First-principles data

HSE06 hybrid DFT run on CsSe4S5 [P-1] finished: calculated least direct gap = 1.89 eV
HSE06 hybrid DFT run on Nb5V7O30 [Pm] finished: calculated least direct gap = 3.22 eV
r²SCANh run on Sr3InN3 [P63/m] finished: calculated least direct gap = 1.31 eV, calculated band gap with spin-orbit coupling = 1.18 eV, density = 4.90 g/cm³, energy above competing phases = 76 meV/atom
r²SCAN+U+rVV10 run on NaCuO2 (sodium cuprate(III)) [Cmcm] finished: calculated least direct gap = 1.34 eV
HSE06 hybrid DFT run on Zr2GeAsS4 [P-3m1], no spin finished: calculated least direct gap = 1.24 eV, density = 3.67 g/cm³
HSE06 hybrid DFT run on LiGaO2 [Pmc21] finished: calculated least direct gap = 4.99 eV, calculated band gap with spin-orbit coupling = 4.98 eV; vs expt.: LiGaO2 (Pna21): band gap = 5.6 eV (powder, optical band gap)
r²SCANh run on NaBi3Ge5O14(SO4) [P1] finished: calculated least direct gap = 4.53 eV, density = 5.27 g/cm³, energy above competing phases = 107 meV/atom
HSE06 hybrid DFT run on sodalite-type C4A3 finished: calculated least direct gap = 5.58 eV, density = 2.59 g/cm³, energy above competing phases = 19 meV/atom; vs expt.: density = 2.5 g/cm³ (sodalite type, single crystal, directly measured density)